Calculated properties

Calculations on spinel tin nitride (Fd-3m, #227) with SCAN yield a length of lattice vector a of 9.037 angstrom. Measurements on it find a = 9.037 Å (powder, neutron diffraction). Calculations on tetragonal Ta<sub>5</sub>Ge<sub>3</sub> (I4/mcm, #140) with BLYP yield a length of lattice vector a of 6.752 angstrom and a c lattice constant of 12.261 angstrom. In experiments on Ta5Ge3 (I4/mcm), a = 6.6, c = 12.01 Å (α, tetragonal). With PBE0, we obtain for cubic Au<sub>2</sub>HfAl (Fm-3m, #225) a length of lattice vector a of 6.581 angstrom. In the lab, it shows a = 6.55 Å (Cu2AlMn type, from two-phase alloy of this nominal composition, X-ray powder diffraction). Calculations on cubic GdIn<sub>3</sub> (Pm-3m, #221) with optB88-vdW yield a length of lattice vector a of 4.662 angstrom. In the lab, it shows a = 4.61 Å (AuCu3 type, X-ray diffraction).